DFT results

Compound & Symmetry & Theory & Cell volume per atom [Å³ per atom] & observed \\
\hline
Cs2NaLi3Bi2 & No. 160 & r2SCAN+rVV10 & 34.4 & - \\
GaAsO4 & P-1 & r²SCAN & 11.9 & GaAsO4 (P3121): volume 13.61 Å³/atom (173 K, diffraction) \\
CuP2O6 & P2/c & HSE & 12.8 & CuP2O6 (C2/c): volume 11.86 Å³/atom (diffraction) \\
Mg3TeO6 & No. 148 & r²SCAN & 10.9 & - \\
InGaTiO5 & No. 14 & r2SCAN+rVV10 & 11.0 & - \\
Cu3Au3Ga2Al & No. 189 & r²SCAN & 14.7 & - \\
Li2Mg5Ti3O5N3F2 & P4mm & r2SCAN+rVV10 & 9.1 & - \\
W2MoGeSi5 & I4mm & r²SCAN & 13.7 & - \\